Computed values

| crystal | space group | method | shear elastic modulus [GPa] | modulus of elasticity in tension [GPa] | experiment |
|---|---|---|---|---|---|
| orthorhombic PrNiGe<sub>2</sub> | Cmcm | r2SCAN | 55 | 141 | - |
| C2/c clinoferrosilite (iron(II) metasilicate) | - | r2SCAN+U | 40 | 103 | FeSiO3 (Pbca): shear modulus 52 GPa (295 K, Voigt-Reuss-Hill average of measured elastic constants) |
| rhombohedral GaSbO<sub>3</sub> | R-3 | r2SCAN | 22 | 54 | - |
| ScTa4C4 | I4/m | r2SCAN | 171 | 416 | - |
| tetragonal KRh<sub>2</sub>As<sub>2</sub> | I4/mmm | r2SCAN | 32 | 80 | - |
| rhombohedral ScPt<sub>3</sub> | R-3m | r2SCAN | 87 | 229 | - |
| trigonal AgHfTi<sub>2</sub>S<sub>6</sub> | P-31m | r2SCAN | 25 | 64 | - |
| Sc2(CO3)3 | R32 | r2SCAN | 26 | 64 | - |
| tetragonal CdZnTe<sub>2</sub> | I-42d | r2SCAN | 19 | 50 | - |
| MoGaAl | P3212 | r2SCAN | 38 | 104 | - |
| SiC | Pmc21 | r2SCAN | 194 | 451 | SiC (6H, P63mc): Young's modulus 470 GPa (single crystal, 298 K, indentation on basal plane; platelets with minor 4H, indentation elastic recovery); SiC (phase not stated): shear modulus 181 GPa (ceramic, 99.99% purity) |
| orthorhombic Ti<sub>3</sub>TaSiB<sub>7</sub> | Cmcm | r2SCAN | 244 | 556 | - |
| Ti11Mo5N15 | I4mm | r2SCAN | 176 | 445 | - |
| tetragonal HfZr<sub>2</sub>N<sub>4</sub> | I-42d | r2SCAN | 113 | 285 | - |
| InSb2Se6 | P-31m | r2SCAN+rVV10 | 16 | 40 | - |
| tetragonal Hg<sub>3</sub>Zn<sub>3</sub>Se<sub>4</sub>S<sub>2</sub> | I-42d | r2SCAN+rVV10 | 21 | 56 | - |